Calculated properties

formula; symmetry; case; functional; remark; result; measured
CsCuCl2Br; Cmcm; (100) surface, 14.5 Å film; PET-OMat-S (machine-learned potential); -; surface energy 0.11 J/m²; -
MgCdHgZnS4; #143; -; LDA; -; electron effective mass 0.13 electron masses; -
(10-10) SrCa2F6 surface; #164; t_film = 6.8 Å; r2SCAN; -; electron affinity 1.15 eV; -
(11-20) h-BN-type magnesium oxide surface; -; t_film = 3.5 Å; LDA; -; ionization energy 5.72 eV; MgO (Fm-3m): ionisation energy 6.7 eV (MIES)
Ge7Si5; #156; antimony-on-silicon substitution (site 4 of 5), sublattice concentration 1/15; r2SCAN; -; substitution energy 1.00 eV; -
Rh2O3(II)-type alumina; -; -; MACE-MPA-0+D3(BJ) (machine-learned potential); -; volume 8.4 Å³ per atom; Al2O3 (R-3c): volume 8.50 Å³/atom (diffraction)
ZnCdSc4O8; #160; -; PBE; doubtful; hole mass (harmonic mean over directions) 2.138 m_e; -
(110) TiVC2 surface; #123; t_film = 16.8 Å; PBEsol; -; density of states within about 0.2 eV of the Fermi level 0.370 states/eV per atom; -
(100) BaMnCoAs2 surface; #119; t_film = 6.0 Å; PBE; -; work function 3.11 eV; -
TiHfCN; #160; neutral hafnium vacancy defect, 28-site supercell, all Δμ = 0 relative to the elemental phases; PET-OMat-S (machine-learned potential); -; formation energy 5.19 eV; -
titanium nitride (TiN); -; (110) face, t_film = 7.5 Å; PBEsol; doubtful: it includes the strain energy of another functional's geometry; surface energy 3.00 J/m²; -
cadmium telluride (CdTe); -; (110) face, t_film = 4.6 Å; revPBE; doubtful: it includes the strain energy of another functional's geometry; surface energy 0.08 J/m²; -
RhPtO4; #65; -; SevenNet-0 (machine-learned potential); -; formation energy -0.62 eV per atom; -
In4SnGeSi2O14; Cm; -; PBEsol; -; "density 5.463 g/cm³; mean distance to the nearest neighbour 1.800 Å; lattice constant a 10.78 Å; lattice constant b 8.849 Å; lattice constant c 6.560 Å; β of the conventional cell 115.3 °"; -
(010) CoAgCu surface; #11; t_film = 4.0 Å; PBE; -; "mean distance to the nearest neighbour 2.457 Å; distance between the film's outermost nuclei 2.955 Å; shortest distance between two atoms 2.156 Å"; -
MoSeTe; #186; neutral molybdenum vacancy defect, 24-atom supercell; rev-vdW-DF2; -; "mean outward shift of the defect site's first shell of neighbours -0.068 Å; largest shift of a host atom 0.133 Å"; -